* ScMn2Ga5 in I4/mmm: r2SCAN largest atomic moment 3.40 μB, magnetisation 0.00 T, size of the spin polarisation at Fermi level 0.00 %, lead of parallel spins over the best other order -13 meV per magnetic atom
* iron oxide FeO in P-1: r2SCAN+U largest atomic moment 3.45 μB, magnetisation 0.00 T, lead of parallel spins over the best other order -31 meV per magnetic atom [expt.: FeO (Fm-3m): ordered moment = 4.03 μB (for Fe, for the composition Fe₀.₉₉O, at 8 K, by neutron diffraction, on a powder)]
* half-Heusler MnNiSb in F-43m: r2SCAN largest atomic moment 3.89 μB, magnetisation 0.93 T, size of the spin polarisation at Fermi level 55 %, lead of parallel spins over the best other order 161.4 meV per magnetic atom [expt.: ordered moment = 3.85 μB (half-Heusler, for Mn, spin moment only, XMCD sum rules), saturation magnetisation = 0.84 T (cubic, 298 K)]
* scandium aluminum carbide Sc3AlC2 in P6_3/mmc: r2SCAN (remark: the magnetic order is undecided) largest atomic moment 0.19 μB, magnetisation 0.12 T, size of the spin polarisation at Fermi level 67 %, lead of parallel spins over the best other order 3 meV per magnetic atom
* intermetallic NbCrCo in Amm2: r2SCAN (remark: the magnetic order is undecided) largest atomic moment 1.64 μB, magnetisation 0.53 T, size of the spin polarisation at Fermi level 9 %, lead of parallel spins over the best other order 2 meV per magnetic atom
* Cu5Cr2O10 in P-1: r2SCAN+U largest atomic moment 0.67 μB, magnetisation 0.00 T, lead of parallel spins over the best other order -74 meV per magnetic atom
* HfV3O9 in C2: r2SCAN+U (remark: the magnetic order is undecided) largest atomic moment 0.67 μB, magnetisation 0.07 T, lead of parallel spins over the best other order 0.0 meV per magnetic atom
* intermetallic La2Ni in C2/m: r2SCAN (remark: the magnetic order is undecided) largest atomic moment 0.08 μB, magnetisation 0.06 T, size of the spin polarisation at Fermi level 2 %
* Li5Fe4Si6O20 in P1: r2SCAN+U (remark: the magnetic order is undecided) largest atomic moment 3.92 μB, magnetisation 0.25 T, lead of parallel spins over the best other order -7 meV per magnetic atom
* chromium manganese nickel silicide Cr3Mn3Ni16Si7 in R3m: r2SCAN largest atomic moment 3.93 μB, magnetisation 0.32 T, size of the spin polarisation at Fermi level 3 %, lead of parallel spins over the best other order -114 meV per magnetic atom
* yttrium iron silicide YFe2Si2 in I4/mmm: r2SCAN largest atomic moment 2.60 μB, magnetisation 0.75 T, size of the spin polarisation at Fermi level 14 %, lead of parallel spins over the best other order 37 meV per magnetic atom
* Sr4RuNbO8 in Cmmm: r2SCAN largest atomic moment 0.60 μB, magnetisation 0.00 T, lead of parallel spins over the best other order -2 meV per magnetic atom
* zirconium iron silicide ZrFe5Si3 in P2_1/m: r2SCAN largest atomic moment 2.51 μB, magnetisation 0.41 T, size of the spin polarisation at Fermi level 17 %, lead of parallel spins over the best other order -25 meV per magnetic atom
* intermetallic Ti2NbPd in Fm-3m: r2SCAN (remark: the magnetic order is undecided) largest atomic moment 0.11 μB, magnetisation 0.03 T, size of the spin polarisation at Fermi level 15 %, lead of parallel spins over the best other order 1 meV per magnetic atom
* CuFe2GaTe4 in I-42m: HSE06 largest atomic moment 3.52 μB, magnetisation 0.00 T, lead of parallel spins over the best other order -75 meV per magnetic atom
* intermetallic Zr8FeRh3 in C222: r2SCAN (remark: the magnetic order is undecided) largest atomic moment 2.44 μB, magnetisation 0.11 T, size of the spin polarisation at Fermi level 0.00 %, lead of parallel spins over the best other order 3 meV per magnetic atom